DFT results

Calculations on AlMgSn₂Y [P3m1] (in the unit cell of MgYAlGe₂) with HSE03 yield a calculated band gap of 0.00 eV.

With HSE06 hybrid DFT, we obtain for Ti2NbRhAl4 [Pmmm] a calculated band gap of 0.00 eV.

Calculations on AlIn₃N₂P₂ [Pmm2] with GGA-PBEsol yield a calculated band gap of 0.00 eV.

Calculations on Pb₂SSe₄TeZn₄ [Cm] (in the unit cell of Zn₄Hg₂Se₄TeS) with HSE06 hybrid DFT yield a calculated band gap of 0.84 eV.

With vdW-DF3-opt2, we obtain for MgS₂ [Pa3̄] ((001) plane strained biaxially by +2%) a calculated band gap of 2.23 eV.

With GW (G0W0@r2SCAN), we obtain for Ag₂Ga₂S₃Te [C2] a calculated band gap of 1.95 eV.

Calculations on AgBa₂P [R3̄m] with HSE06 hybrid DFT yield a calculated band gap of 1.19 eV.

Calculations on AgP₃Sn₂ [Cc] (in the unit cell of AgSn₂As₃) with GGA-PBEsol yield a calculated band gap of 0.00 eV.

With HSE06 hybrid DFT, we obtain for MgPd₂Y [P4/mmm] a calculated band gap of 0.00 eV.

With HSE06 hybrid DFT, we obtain for Sc2CuGa3 [P3m1] a calculated band gap of 0.00 eV.

Calculations on NVW [C2/m] with HSE06 hybrid DFT yield a calculated band gap of 0.00 eV.

Calculations on BaCaSe₄Sr₂ [P2/m] (uniaxial strain ∥ [100]: -1%) with mBEEF yield a calculated band gap of 2.87 eV.

Calculations on OsOI2 [Immm] with HSE12s yield a calculated band gap of 0.00 eV.

With HSE06 hybrid DFT, we obtain for CGeTi₂ MAX phase (under biaxial strain of +1.5% in the (101̄0) plane, other dimensions fixed) a calculated band gap of 0.00 eV. Experiment gives unstrained CGeTi2 (P63/mmc) a band gap of 0 eV (a metal, no gap).

With HSE06 hybrid DFT, we obtain for HfPd [P4/nmm] a calculated band gap of 0.00 eV.

With DFT-LDA, we obtain for Al₅As₄In₂P₃ [R3m] (uniaxial ε_[0001] = -4.5%, ε⊥ = 0) a calculated band gap of 1.02 eV.

Calculations on Al₅P₃Se₃ [Pmm2] with HSE06 hybrid DFT yield a calculated band gap of 1.71 eV.

Calculations on CsSrF3 [R-3c] with r2SCAN+SOC yield a calculated band gap of 7.24 eV.

Calculations on Hg₂SSe₃Zn₂ [R3m] with HSE06 hybrid DFT yield a calculated band gap of 0.60 eV.

Calculations on CsAgHgSe2 [I-4m2] with HSE06 hybrid DFT yield a calculated band gap of 1.05 eV.

Calculations on SrTe [P63/mmc] (-1.2% uniaxial strain along [11-20]) with evGW0@r2SCAN yield a calculated band gap of 3.21 eV. Experimentally, unstrained SrTe (Fm-3m) has a smallest direct gap of 3.6 eV (optical spectroscopy).

With HSEsol, we obtain for MgMoSe₄ [P2/c] a calculated band gap of 0.00 eV.

Calculations on magnesium metasilicate post-perovskite [Cmcm] (+2.25% shear deformation between [010] and [100]) with PBEsol+D3(BJ) yield a calculated band gap of 5.05 eV. As measured, unstrained MgSiO3 (enstatite, Pbca) has a band gap of 8.8 eV (300 K, normal-incidence specular reflectance).

With HSEsol, we obtain for InAl4As4Bi [R3m] a calculated band gap of 0.49 eV.

Calculations on Pd₃Zn [Pmmm] (in the unit cell of Rh₃Zn) with r2SCAN+SOC yield a calculated band gap of 0.00 eV.

Calculations on SeTe₅Zn₆ [Cm] with HISS yield a calculated band gap of 2.23 eV.

Calculations on Li₂NO₄Tl [I4̄2m] with HSE06 hybrid DFT yield a calculated band gap of 4.26 eV.

Calculations on Lu3AsS2 [P-3m1] with r2SCAN+SOC yield a calculated band gap of 0.00 eV.

Calculations on RuSn [Pm3̄m] with PBEsol+DMFT yield a calculated band gap of 0.00 eV.

Calculations on TaRuFe4 [F-43m] with TM yield a calculated band gap of 0.00 eV.

With DD-RSH-CAM+SOC, we obtain for BeTe₄Zn₃ [P4̄m2] a calculated band gap of 2.65 eV.

Calculations on Ga5PSb4 [Imm2] with HSE06 hybrid DFT yield a calculated band gap of 0.74 eV.